Ni3CdCs4F12 [R-3m, No. 166] by DFT-r2SCAN => a 6.202 Å, cell length c 29.95 Å [expt.: a = 6.21, c = 30 Å (diffraction)]
MgB2GeO6 [R-3, No. 148] by DFT-HSE06 => a 4.568 Å, cell length c 14.45 Å